DFT results

crystal, symmetry, case, functional, remark, result, experiment
wurtzite ZnS, P63mc, -, PET-OMat-S+D3(BJ) (machine-learned potential), -, volume 19.5 Å³ per atom, volume = 19.81 Å³/atom (diffraction)
RbYS2, R-3m, -, PBEsol, without LO-TO splitting, highest zone-center phonon 269 cm⁻¹, -
In3 La1, Pm3̄m, +3% uniaxial strain along [110], PBEsol, -, density 7.592 g/cm³; mean distance to the nearest neighbour 3.309 Å; shortest distance from In to its first shell of neighbours 3.309 Å; longest distance from In to its first shell of neighbours 3.427 Å; mean transverse strain -0.750 %, -
C1 Y2, R3̄m, +1.5% biaxial strain in the (0001) plane, PBEsol, -, phonon-limited resistivity at 300 K 58.0 μΩ cm, unstrained C1 Y2 (R-3m): resistivity = 446 μΩ cm (293 K)